Calculated properties

La₇ScAl₈O₂₄ [Pm-3m, #221] | r2SCAN shifted to the HSE06 gap | direct absorption onset at α = 10 μm⁻¹ 4.72 eV | direct optical absorption coefficient α at λ = 589 nm 0.00 per μm | limiting efficiency of a 0.5-micrometre-thick solar cell based on the direct absorption spectrum 0.0 %
CsBiO₃ [R-3, #148] | DFT-r2SCAN | shortest Bi–O distance 2.13 Å | shortest Cs–O distance 2.87 Å
TlIrH₂Cl₈ [P-1, #2] | r2SCAN+rVV10 | per-atom electron population of the occupied Tl(6s) states 1.2 | VBM-referenced center of mass of the occupied Tl 6s partial DOS -6.50 eV | per-atom electron population of the occupied Tl(6p) states 1.2 | per-atom electron population of the occupied Ir(5d) states 7.4 | VBM-referenced center of mass of the occupied Ir 5d partial DOS -2.61 eV | per-atom electron population of the occupied H(1s) states 0.5
Mg₆AlO₈ [Fm-3m, #225] | DFT-r2SCAN | per-atom electron population of the occupied Al(3p) states 0.6 | barycentre of the filled part of the Al 3p band referenced to the Fermi energy -3.08 eV | per-atom electron population of the occupied O(2p) states 5.4 | barycentre of the filled part of the O 2p band referenced to the Fermi energy -1.78 eV
BaUHfS₆ [P-31c, #163] | DFT-HSE06 | computed E_gap 2.21 eV
C₁₁H₉FN₂O₂ [P-1, #2] | r2SCAN+rVV10 | stiffness matrix element C24 -3.9 GPa | stiffness matrix element C25 -0.4 GPa | stiffness matrix element C26 -1.9 GPa | stiffness matrix element C34 2.3 GPa | stiffness matrix element C35 1.0 GPa | stiffness matrix element C36 -1.4 GPa
SrCo₄Ge₆ [I-42m, #121] | DFT-r2SCAN | optical dielectric constant (real part, 633 nm) 17 | imaginary permittivity ε″ at 633 nm 26
LaCoGa₅ [P4/mmm, #123] | DFT-r2SCAN | formation energy -0.39 eV per atom
Ba₂Ru₂P₂N [C2/m, #12] | DFT-r2SCAN | computed E_gap 0.00 eV
ordered In₀.₄Ga₀.₆ [R-3m, #166] | DFT-r2SCAN (remark: metallic, and in good metals electrons carry most of the heat) | Pugh's ductility index (B/G) 13.4 | longitudinal wave velocity 2.82 km s⁻¹ | vt 0.73 km s⁻¹ | average speed of sound 0.84 km s⁻¹ | Debye temp. 90 K | κph,min 0.31 W m⁻¹ K⁻¹
Ag₅Cd₈ [I-43m, #217] | DFT-r2SCAN | V/N 19.3 Å3/atom; vs experiment: volume 19.00 Å³/atom (diffraction)
C18H15CrNO3 [P-1] | r2SCAN+rVV10 | mean atoms-in-molecules (AIM) basin volume for N 15.4 Å³ | mean atoms-in-molecules (AIM) basin volume for H 6.4 Å³ | mean atoms-in-molecules (AIM) basin volume for Cr 9.1 Å³ | mean atoms-in-molecules (AIM) basin volume for C 10.5 Å³ | mean atoms-in-molecules (AIM) basin volume for O 19.8 Å³
Ti₄AgC₃ [P6₃/mmc, #194] | DFT-r2SCAN | spectral reflectance R(λ) at 450 nm 45 % | spectral reflectance R(λ) at 550 nm 46 % | spectral reflectance R(λ) at 633 nm 49 % | spectral reflectance R(λ) at 650 nm 50 %
Y6SbAs3P2 [C2/m] | DFT-r2SCAN | (ρλ)_max (worst transport axis) 110 ×10⁻¹⁶ Ω m²
beta-MnNi | DFT-r2SCAN | dip position in the reflection spectrum 460 nm | reflectance at the local minimum of the reflection spectrum 36 %
CaScGa₂Al₂ [P-3m1, #164] | DFT-r2SCAN | magnitude of the Sc quadrupole coupling constant 2.44 MHz | highest Sc NQR frequency 0.523 MHz | principal EFG component Vzz at the Ga site 5.14 ×10²¹ V/m² | gallium electric field gradient (EFG) asymmetry parameter 0.00 | magnitude of the Ga quadrupole coupling constant 21.2 MHz | highest Ga NQR frequency 10.6 MHz
EuSc₂Te₄ [P2/m, #10] | r2SCAN+rVV10 | europium 5d density of states at the Fermi energy per eV per europium atom 0.023 | europium 4f density of states at the Fermi energy per eV per europium atom 1.02 | scandium 3d density of states at the Fermi energy per eV per scandium atom 0.031 | tellurium 5s density of states at the Fermi energy per eV per tellurium atom 0.00 | tellurium 5p density of states at the Fermi energy per eV per tellurium atom 0.016
TlRu(HF₂)F₄ [P1, #1], 99Ru Mössbauer spectrum | DFT-r2SCAN | Ru isomer shift relative to Ru metal -0.37 mm/s | quadrupole coupling eQV_zz at the Ru site -1.19 mm/s | principal EFG component Vzz at the Ru site -15.3 ×10²¹ V/m² | ruthenium electric field gradient (EFG) asymmetry parameter 0.74
Ba2CaAl2P4 [C2/m] | DFT-HSE06 | computed E_gap 1.01 eV
B2 HfPt [Pm-3m] | DFT-r2SCAN | bulk modulus B0 193 GPa
La6Rh4Ag [Cmcm] | DFT-r2SCAN | per-atom electron population of the occupied Ag(4d) states 9.8 | barycentre of the filled part of the Ag 4d band referenced to the Fermi energy -5.14 eV
K₅NbO₄Cl₂ [Amm2, #38] | DFT-r2SCAN | average QTAIM charge of K 0.85 e | average QTAIM charge of Nb 2.62 e | average QTAIM charge of O -1.30 e | average QTAIM charge of Cl -0.84 e
MnC₂O₄·3H₂O [Pcca, #54] | r2SCAN+U+rVV10 | site-averaged Mn spin moment (incl. induced contributions) 5 μB
Mg₃Pd [Pnma, #62] | DFT-r2SCAN | lightness (L*) 93 | CIE a* -1 | CIELAB yellow-blue coordinate b* 3 | chroma in the CIE L*a*b* colour space 3
Li₃US₄ [I4/mmm, #139] | DFT-r2SCAN | magnetic moment 0.00 μ_B/atom
Th₂OsInPb [P2₁/m, #11] | DFT-r2SCAN | spectral reflectance R(λ) at 450 nm 52 % | spectral reflectance R(λ) at 550 nm 55 % | spectral reflectance R(λ) at 633 nm 61 % | spectral reflectance R(λ) at 650 nm 61 %
PuOSe [P4/nmm] | r2SCAN shifted to the HSE06 gap | static refractive index n(0) 4.57 | optical permittivity ε_opt 20.8 | real part of the complex refractive index at 589 nm 3.01 | zero-frequency electronic birefringence Δn(0) 1.067 | Δn(589 nm) 0.601 | direct absorption onset at α = 1 μm⁻¹ 0.59 eV
Ba₂ZnIn₄Ga₃ [P-4m2, #115] | DFT-r2SCAN | per-atom electron population of the occupied Ba(5p) states 5.9 | barycentre of the filled part of the Ba 5p band referenced to the Fermi energy -13.86 eV | per-atom electron population of the occupied Zn(3d) states 10 | barycentre of the filled part of the Zn 3d band referenced to the Fermi energy -7.37 eV | per-atom electron population of the occupied In(5s) states 1.2 | barycentre of the filled part of the In 5s band referenced to the Fermi energy -5.66 eV
EuMn₄Al₈ [I4/mmm, #139] | DFT-r2SCAN | principal EFG component Vzz at the Eu site 6.46 ×10²¹ V/m² | europium electric field gradient (EFG) asymmetry parameter 0.00 | magnitude of the Eu quadrupole coupling constant 141 MHz | highest Eu NQR frequency 42.3 MHz | principal EFG component Vzz at the Mn site -6.10 ×10²¹ V/m² | manganese electric field gradient (EFG) asymmetry parameter 0.14
Au₂SiTe₃ [Imm2, #44] | r2SCAN+rVV10 | volume-normalized absorption cross section of a small nanosphere in water (400–700 nm) 11 μm²/μm³ | volume-normalized absorption cross section of a small nanosphere in water (700–1350 nm) 5.9 μm²/μm³
Ca5Co2Nb4O18 [Pc] | r2SCAN+U | mean atoms-in-molecules (AIM) basin volume for Ca 11.3 Å³ | mean atoms-in-molecules (AIM) basin volume for Co 7.2 Å³ | mean atoms-in-molecules (AIM) basin volume for Nb 8.8 Å³ | mean atoms-in-molecules (AIM) basin volume for O 12.8 Å³
HgFeF6 [P-1] | r2SCAN+U | shortest Fe–F distance 1.78 Å | shortest Hg–F distance 2.07 Å